Simulation summary

CdBeSSe in P3m1; DFT (PBEsol); average electron effective mass: 0.20 m_e
CsInI2 in C2/c; DFT (PBEsol); formation energy per atom: -1.10 eV/atom
Ba2ICl3 in Cm; r2SCAN+rVV10 (remark: doubtful: the result may have an error that comes from the set-up or the analysis); Ba-site bond distance averaged over the first neighbor shell: 3.162 angstrom
La2Se3 in P21/m; DFT (PBEsol); minimum optical phonon frequency ω_min at the Γ point (imaginary modes negative): 55.70 cm-1; orientation-averaged phonon thermal conductivity at 300 K: 2.424 W/(m·K); κl,avg (300 K, no isotope scattering): 2.443 W/(m·K)
Mg2SrS3 in P-3m1; DFT (r2SCAN) (remark: without LO-TO splitting); top zone-centre optical mode: 361 cm-1
PtAg3 in Pm-3m, under biaxial strain of +1% in the (111) plane; mBEEF; average DOS within approximately ±0.2 eV of the Fermi level: 0.298 states/eV per atom; average electron speed at the Fermi level: 9.339 10⁵ m/s; strain energy Es: 1.982 meV atom⁻¹; half-trace of the in-plane stress tensor (compression negative): 1.894 GPa
wolframite-type magnesium molybdate; SCAN+rVV10; computed smallest direct gap: 2.928 eV; vs experiment: MgMoO4 (C2/m): band gap = 4.97 eV (single crystal, optical absorption edge)
Mg2ScTaO6 in R3, under biaxial strain of -0.75% in the (0001) plane; HSE06+BSE; Eb (lowest direct exciton): 1.057 eV; EX (lowest bright state): 5.184 eV; n at 589 nm including e–h interaction: 2.118
Mg2Zn3SSe4 in R3m; DFT (r2SCAN) (remark: without LO-TO splitting); top zone-centre optical mode: 338 cm-1
Ta3InB in Pm-3m; hybrid DFT (HSE06) (remark: without LO-TO splitting); top zone-centre optical mode: 714 cm-1
Hf6O in P-31m, on the lattice of Ti6O; DFT (PBEsol); average DOS within approximately ±0.2 eV of the Fermi level: 0.390 states/eV per atom
ZnCd4S2Te3 in R3m; DFT (r2SCAN); average volume per atom: 29.8 Å³ per atom